monoclinic Ba2AuIn3 (Cm), -3% (001) biaxial strain
functional: DFT-PBEsol
volume: 28.7 Å³ per atom

rhombohedral ordered Ga0.4Al0.6P0.4Sb0.6 (R3m), at 6 GPa
functional: r²SCAN+SOC
volume: 23.5 Å³ per atom

MoNi4 (I4/m)
functional: DFT-PBEsol
volume: 11.2 Å³ per atom
measured: volume = 11.66 Å³/atom (diffraction)

orthorhombic La2CuSbS5 (Ima2)
functional: DFT-r2SCAN
volume: 21.7 Å³ per atom